Simulation summary

According to PBEsol, Ag₃SO₄F (space group No. 215) has an average volume per atom of 13.5 A^3/atom. At the HSE06 level, Sr2Ca2Sb2Se (space group I4/mmm) (at 1 GPa) shows a calculated energy band gap of 1.28 eV. At the r2SCAN level, BaMg₂Si₂O₇ (space group No. 15) (+1.5% biaxial strain in the (001) plane) shows a cell length a of 7.353 Å, a unit-cell edge length b of 12.88 Å, a lattice constant c of 13.59 Å, a mass per unit volume of 3.655 g cm⁻³, an average nearest-neighbor distance of 1.771 Å and a smallest first-neighbour distance of magnesium of 1.956 Å. Experiment gives BaMg2Si2O7 (C2/c) a = 7.241, b = 12.71, c = 13.75 Å (295 K, powder XRD, on the paper's own axes). At the HSE06+D3 level, carbon dioxide phase III shows a cell length a of 5.582 Å, a unit-cell edge length b of 4.973 Å, a lattice constant c of 6.564 Å, a mass per unit volume of 1.604 g cm⁻³, an average nearest-neighbor distance of 1.162 Å and a smallest first-neighbour distance of carbon of 1.162 Å. As measured, CO2 (solid, Pa-3) has a density of 1595.2 kg/m³ (173.15 K, solid at equilibrium with its vapour). According to r2SCAN, Nb2AlSn3 (space group Fdd2) has a mass per unit volume of 7.170 g cm⁻³, an average nearest-neighbor distance of 2.846 Å, a cell length a of 5.670 Å, a unit-cell edge length b of 18.96 Å, a lattice constant c of 9.805 Å and a ⟨d⟩ from the Al site to its 15 NNs of 3.355 Å. At the r2SCAN level, Ba₂CoAu (space group No. 160) (on the lattice of Ba2IrAu) shows an average nearest-neighbor distance of 3.015 Å and a ⟨d⟩ from the Co site to its 3 NNs of 2.654 Å. According to HSE06+D3, POCl₃ (space group No. 31) has a threshold energy for strong absorption (10 per micrometer) of 7.547 eV, a power reflection coefficient at 589 nm of 4.813 %, an index of refraction at 589 nm of 1.562, an extinction coefficient κ (λ = 589 nm) of 0.000, an index of refraction at 193 nm of 1.821 and an extinction coefficient κ (λ = 193 nm) of 0.004. According to Stillinger-Weber (force field), ordered Cd₀.₂₅Hg₀.₂₅Zn₀.₅S (space group No. 121) (+2% uniaxial strain along [001], other dimensions held) has a strain energy per atom of 2.576 meV/atom and an applied uniaxial stress (σ > 0 for tension) of 1.826 GPa. According to PBEsol, delafossite silver indium oxide (remark: doubtful: the gap is so narrow that the bands may be inverted) has a harmonic mean of the directional hole effective masses of 1.087 m₀. According to r2SCAN+rVV10, C₃H₂₀N₄Se₁₀ (space group No. 42) has an electron effective mass of 0.99 m₀. At the r2SCAN level, ZnNiO₂ (space group No. 160) (spins up-up-down-down) shows a mean density of states in a window of roughly ±0.4 eV centred on E_F of 0.385 states/eV per atom, a highest spin moment of any atom of 1.516 Bohr magnetons and an energy relative to the FM-initialized state of 86.18 meV per Ni atom. At the PBEsol level, Ba2GeSe4 (space group P21/m) (+3% biaxial strain in the (100) plane) shows a calculated direct gap E_g,dir of 1.382 eV. According to revPBE0, ZnCdHg₄S₂Se₄ (space group No. 8) (+1.5% biaxial strain in the (100) plane) has a calculated direct gap E_g,dir of 1.217 eV. According to r2SCAN, Ta₂Mo₅ (space group No. 12) has a heat of formation of -0.15 eV atom⁻¹. At the PET-OMat-S (machine-learned potential) level, Pd₁₂AuIn₃ (space group No. 123) (remark: without LO-TO splitting) shows a highest Γ-point phonon frequency of 191 1/cm. At the HSE06 level, CoCu8 (space group I4/mmm) shows a net magnetization of 0.21 μB per atom. At the HSE06 level, In₂HfBr₂I₄ (space group No. 12) (+1.5% biaxial strain in the (100) plane) shows a cell length a of 13.54 Å, a unit-cell edge length b of 8.274 Å, a lattice constant c of 8.277 Å, a mass per unit volume of 4.852 g cm⁻³, an average nearest-neighbor distance of 2.893 Å and a smallest first-neighbour distance of hafnium of 2.558 Å. According to LDA+U, Ba₂SrHgO₄ (space group No. 10) has an electron effective mass of 0.34 m₀. According to optPBE-vdW, CaCu₂AsSb (space group No. 156) has a lowest q = 0 optical phonon frequency ν_opt (minus sign if imaginary) of 60.83 1/cm. At the vdW-DF2 level, ZrAu3 (space group Pmmn) shows a heat of formation of -0.48 eV atom⁻¹. At the TM level, La₃RhS₂ (space group No. 139) shows an average volume per atom of 25.5 A^3/atom. According to MACE-MPA-0 (machine-learned potential), Ni₁₀CuPd (space group No. 187) has an average volume per atom of 11.5 A^3/atom. At the HSE03+SOC level, Y₂Ag₂MgGa₂ (space group No. 2) (C2/m order) shows a calculated energy band gap of 0.00 eV. According to LDA, TiTaIrNi₅ (space group No. 25) (-1.5% biaxial strain in the (010) plane, other dimensions held) (remark: doubtful: the average over energy may be far from the value at the Fermi level itself, and can even change the other way) has a mean density of states in a window of roughly ±0.2 eV centred on E_F of 0.365 states/eV per atom.